At the rev-vdW-DF2 level, Sc$_{2}$Ge$_{2}$Te$_{5}$ in P-3m1, trigonal shows an atomic volume of 28.5 A^3/atom. According to PET-OMat-S (machine-learned potential), Pt$_{4}$Co$_{2}$Ge$_{3}$ in Amm2, orthorhombic has an atomic volume of 14.6 A^3/atom. According to RPBE, WHfO$_{4}$ in Cmmm, orthorhombic (at 8 GPa) has a D(E) averaged from about 0.2 eV below to about 0.2 eV above E$_{F}$ of 0.753 states/eV per atom. At the LDA level, Rb$_{4}$NCl in C2/m, monoclinic (remark: doubtful: it relaxed to a cell whose proportions differ from the given one's by over 8%) shows a heat of formation of -0.45 eV atom⁻¹. According to LDA, CuAu-ordered In$_{0.5}$Ga$_{0.5}$Sb in P-4m2, tetragonal has a heat of formation of -0.10 eV atom⁻¹. At the rigid-ion Morse (force field) level, MgZn$_{2}$O$_{3}$ in Cmc2$_{1}$, orthorhombic (+3% biaxial strain in the (001) plane) shows an atomic volume of 11.6 A^3/atom. At the PBEsol level, ZrVN$_{2}$ in P4/mmm, tetragonal (+2.25% uniaxial strain along [110]) shows an a of 3.111 angstrom, a cell parameter along the c axis of 4.351 angstrom, a mass per unit volume of 6.712 g/cm³, an average nearest-neighbor distance ⟨d$_{NN}$⟩ of 2.171 angstrom, a minimum distance from V to its nearest neighbors of 2.171 angstrom and a maximum first-shell V–neighbour separation r$_{max}$ of 2.229 angstrom. At the PBEsol level, an isolated sheet of GeBi$_{2}$Te$_{4}$ (remark: doubtful) shows a conduction band minimum below the vacuum level of 4.24 eV. According to PBEsol, Mg2GeSiO6 in R3 (+1% biaxial strain in the (0001) plane, other dimensions held) has an effective mass of electrons of 0.38 m_e. At the PBEsol level, ordered Zr$_{0.5}$Ti$_{0.5}$S$_{2}$ in I-4m2, tetragonal (+2% biaxial strain in the (110) plane) shows an E$_{strain}$ of 3.381 meV per atom and a direction-averaged in-plane stress σ$_{ip}$ (positive for tension) of 1.373 GPa. According to PET-OMAD-S (machine-learned potential), LuAlO3 in P63/mmc (-1% biaxial strain in the (10-10) plane) has an E$_{strain}$ of 2.556 meV per atom and a direction-averaged in-plane stress σ$_{ip}$ (positive for tension) of -3.392 GPa. According to WC, an isolated sheet of ordered GeS$_{0.5}$Se$_{0.5}$ (+2% biaxial strain in its plane) has a calculated band gap E$_{g}$ of 1.21 eV. At the SevenNet-l3i5 (machine-learned potential) level, TiCrN$_{2}$ in P-6m2, hexagonal shows an atomic volume of 10.7 A^3/atom. According to PET-OMat-S (machine-learned potential), NiSi in Pmmn, orthorhombic (+1.2% uniaxial strain along [010]) has an atomic volume of 11.6 A^3/atom. In the lab, unstrained NiSi (Pnma) shows a volume of 12.09 Å³/atom (diffraction). According to r2SCAN, famatinite-type Ga$_{0.75}$Al$_{0.25}$As (+1.5% biaxial strain in the (100) plane, other dimensions held) has an E$_{strain}$ of 4.859 meV per atom and a direction-averaged in-plane stress σ$_{ip}$ (positive for tension) of 2.350 GPa. At the HSE06@PBE level, YGaN2 in P-4m2 (+1.5% uniaxial strain along [001], other dimensions held) shows a calculated band gap E$_{g}$ of 1.49 eV. According to MACE-MPA-0 (machine-learned potential), GeV$_{2}$C$_{2}$Sn in P3m1, trigonal has a heat of formation of 0.33 eV atom⁻¹. At the PBE level, GaAlN2 in Cm (-1.2% biaxial strain in the (100) plane) shows an atomic volume of 11.0 A^3/atom. According to PBE, MnFe$_{2}$Ni$_{9}$ in P4/mmm, tetragonal has a heat of formation of -0.10 eV atom⁻¹. According to B3PW91, WMoSe4 in P-6m2 (+1.5% biaxial strain in the (0001) plane) has a calculated band gap E$_{g}$ of 1.69 eV. Experimentally, Mo0.5W0.5Se2 (monolayer, P63/mmc) has an optical gap of 1.63 eV (monolayer, 12 K, photoluminescence). According to AM05, an isolated sheet of Hf$_{2}$Pt$_{2}$Se$_{3}$S$_{5}$ (+0.75% biaxial strain in its plane) has a calculated min. direct gap of 1.248 eV. At the r2SCAN level, LaNiSi in I4$_{1}$md, tetragonal (-1.5% biaxial strain in the (001) plane) shows a D(E) averaged from about 0.2 eV below to about 0.2 eV above E$_{F}$ of 0.694 states/eV per atom, an E$_{strain}$ of 4.477 meV per atom and a direction-averaged in-plane stress σ$_{ip}$ (positive for tension) of -2.318 GPa. According to PBE, CoTaC$_{2}$ in Pnma, orthorhombic has a maximum spin magnetic moment on a single atom of 0.000 μ_B. At the PBE level, zinc-blende InP in F-43m, cubic (-1% biaxial strain in the (001) plane) shows a calculated min. direct gap of 0.440 eV. In experiments on unstrained InP (zincblende, F-43m), the band gap is 1.34 eV (298 K, direct).